First-principles data

Crystal  Space group  System  Method  Result  experiment
CuC2N2S2  P-1  B_C, 12.5% B-doped  PBE+D3(BJ)  a-axis lattice constant 3.817 Å; cell parameter along the b axis 5.563 Å; unit-cell edge length c 5.931 Å; mean distance between the dopant and the closest atom 1.284 Å; volume change per atom -0.660 %  -
ScSbSeTe2  R3m  -  PBE+D3(BJ)  a-axis lattice constant 4.078 Å; unit-cell edge length c 29.31 Å; ρ 5.913 g cm⁻³; mean nearest-neighbor separation 2.838 Å; average layer-to-layer distance 9.770 Å  -
HfZrCN  R3m  Ti_Zr, 1/7 substitution  DFT-PBE  a-axis lattice constant 3.255 Å; unit-cell edge length c 15.99 Å; ⟨d⟩ from the doped site to its 6 NNs 2.275 Å; volume change per atom -1.349 %  -
double perovskite Ba2CaIrO6  -  Sr_Ba, 1/6 substitution  DFT (LDA)  a-axis lattice constant 8.230 Å; ⟨d⟩ from the doped site to its 12 NNs 2.891 Å; volume change per atom -0.867 %  -
CuPt  P4/mmm  -  DFT-PBE  a-axis lattice constant 2.770 Å; unit-cell edge length c 3.632 Å; ρ 15.41 g cm⁻³; mean nearest-neighbor separation 2.671 Å; shortest interatomic distance 2.671 Å  CuPt (rhombohedral mineral, R-3m): density 15.63 g/cm³ (calculated from X-ray cell)
potassium tellurite  P-3  -  DFT-r2SCAN  a-axis lattice constant 6.292 Å; unit-cell edge length c 7.032 Å; ρ 3.496 g cm⁻³; mean nearest-neighbor separation 2.162 Å; average distance from K to its 6 nearest neighbors 2.824 Å  a = 6.279, c = 7.069 Å (diffraction)
Ag4Cu3Al  Pmm2  Cd_Ag (next to 10 Ag and 2 Cu), 6.25% Cd-doped  DFT-PBEsol  a-axis lattice constant 2.827 Å; cell parameter along the b axis 8.780 Å; unit-cell edge length c 4.708 Å; ⟨d⟩ from the doped site to its 12 NNs 2.808 Å; volume change per atom 0.590 %  -
ordered Ge0.375Si0.625  P3m1  -3% biaxial strain in the (0001) plane  DFT-PBE  a-axis lattice constant 3.809 Å; unit-cell edge length c 13.05 Å  -
FeCo2NiB4  Amm2  -  DFT-r2SCAN  a-axis lattice constant 5.991 Å; cell parameter along the b axis 2.873 Å; unit-cell edge length c 7.214 Å  -
Mo4S4Se3Te  Pm  Nb_Mo (next to 5 S and 1 Se), 25% Nb-doped  r²SCAN+D3(BJ)  a-axis lattice constant 5.721 Å; cell parameter along the b axis 3.312 Å; unit-cell edge length c 12.66 Å; ⟨d⟩ from the doped site to its 6 NNs 2.477 Å; volume change per atom 1.325 %  -
In4TeSe2S  P3m1  Br_Se (site 2 of 2), 1/8 substitution  PBE+D3(BJ)  a-axis lattice constant 4.092 Å; unit-cell edge length c 16.64 Å; ⟨d⟩ from the doped site to its 3 NNs 2.848 Å; volume change per atom 0.863 %  -
Ga2AlAs3  P3m1  -  DFT-PBEsol  a-axis lattice constant 4.025 Å; unit-cell edge length c 9.837 Å  -